Simulation summary

At the optB88-vdW level, ordered Ba0.5Sr0.5NbO3 [Fm-3m] shows a D(E) averaged from about 0.4 eV below to about 0.4 eV above EF of 0.245 states/eV per atom.

According to r²SCAN, the neutral point defect As_S (next to 1 P) in AsNa6PS8 [P-4] (32-atom cell) has a mean radial displacement of the defect's first coordination shell (positive outward) of 0.063 Å and a maximum host-atom displacement Δr_max of 0.216 Å.

According to PET-OMat-S (machine-learned potential), IrPd [R-3m] has a volume per atom of 14.8 Å³ per atom.

According to r²SCAN, O3SSr [P21/m] has a volume per atom of 14.1 Å³ per atom.

According to PBE+D3(BJ), a freestanding sheet of Br3Sb [C2/m] (1 layer) has an ionization potential (IP) of 6.66 eV.

At the vdW-DF-cx level, a (110) slab of NiPtZn2 [Pmmm] (6.4 Å film) shows a WF of 4.65 eV.

According to GGA-PBEsol, AuGa3Pt2 [C2] (remark: doubtful: the k-mesh, or the interpolation on it, may be too coarse) has a D(E) averaged from about 0.4 eV below to about 0.4 eV above EF of 0.344 states/eV per atom.

At the GGA-PBEsol level, a (100) slab of Si4TaW [C2/m] (8.0 Å film) shows a WF of 4.30 eV.

According to GGA-PBEsol, a (100) slab of GaSbTi [Fdd2] (5.3 Å film) has a surface energy of 0.92 J/m2.

According to MS2, a sheet of Sn3GeS8 [P2/m] (2 layers) has an EA of 5.32 eV.

Experiment gives La (α, hexagonal, P63/mmc) a work function of 3.5 eV. According to PBE+D3(BJ), a (0001) slab of hexagonal close-packed La (18.2 Å film) has a WF of 3.19 eV.

According to r2SCAN+D3(BJ), a (11-20) slab of ordered Ga0.5Al0.5As0.5Sb0.5 [P3m1] (8.5 Å film) has an EA of 3.89 eV.

At the DFT-LDA level, anosovite-type N5Ta3 shows a calculated lowest direct band-gap energy E_dir of 1.324 eV.

As measured, SeSn (Pnma) has a band gap of 0.88 eV (polycrystal, 95% dense, UV-Vis-NIR reflectance). At the HSE level, orthorhombic SeSn [Pnma] (remark: doubtful: the k-points may have missed a band edge, or a crossing of bands) shows a calculated bandgap of 1.26 eV.

At the SevenNet-0 (machine-learned potential) level, a (110) slab of B2 MnPd [Pm-3m] (8.7 Å film) (remark: not the ground state) shows a surface energy of 1.10 J/m2.

At the MACE-MPA-0 (machine-learned potential) level, a (11-20) slab of NiAs-type CrTe (8.1 Å film) shows a surface energy of 0.50 J/m2.